First-principles data

- In3Se2S (Cm), +2% biaxial strain in the (100) plane: PBE+D3(BJ) cell length a 20.02 Å, unit-cell parameter b 4.067 Å, unit-cell parameter c 9.609 Å, ρ 5.084 g/cc, average nearest-neighbor distance 2.606 Å, shortest In nearest-neighbour distance 2.542 Å
- CrTe2 (chromium ditelluride), 2D slab: PBEsol cell length a 3.633 Å, average nearest-neighbor distance 2.671 Å, thickness d from the bottommost to the topmost atom 3.308 Å
- CaMnSi (P4/nmm), -0.75% uniaxial strain along [001]: PBE cell length a 3.946 Å, unit-cell parameter c 7.682 Å, ρ 3.418 g/cc, average nearest-neighbor distance 2.603 Å, shortest Mn nearest-neighbour distance 2.397 Å, longest Mn bond length in the first coordination shell 2.397 Å; vs measured: unstrained CaMnSi (P4/nmm): a = 4.178, c = 7.158 Å (diffraction)
- La5YO9 (P3m1): PBE cell length a 3.904 Å, unit-cell parameter c 18.42 Å, ρ 6.336 g/cc, average nearest-neighbor distance 2.404 Å, shortest Y nearest-neighbour distance 2.236 Å, longest Y bond length in the first coordination shell 2.305 Å
- V2O2Te (I41md): PBEsol cell length a 5.702 Å, unit-cell parameter c 9.371 Å, ρ 5.699 g/cc, average nearest-neighbor distance 2.017 Å
- CrI2 (chromium(II) iodide) (P21), -2% uniaxial strain along [100]: PBE+D3(BJ) cell length a 3.791 Å, unit-cell parameter b 13.37 Å, unit-cell parameter c 4.128 Å, ρ 5.438 g/cc, average nearest-neighbor distance 2.715 Å, shortest Cr nearest-neighbour distance 2.715 Å; vs measured: unstrained CrI2 (phase not stated): density = 5.02 g/cm³
- CuCrAsI (R3m), +2% biaxial strain in the (0001) plane: PBE cell length a 3.988 Å, unit-cell parameter c 20.29 Å, ρ 5.658 g/cc, average nearest-neighbor distance 2.459 Å, shortest I nearest-neighbour distance 2.678 Å, longest I bond length in the first coordination shell 2.678 Å
- TiTaAl4 (Imma): PBEsol cell length a 3.929 Å, unit-cell parameter b 3.933 Å, unit-cell parameter c 24.36 Å, ρ 5.940 g/cc, average nearest-neighbor distance 2.709 Å, shortest Al nearest-neighbour distance 2.702 Å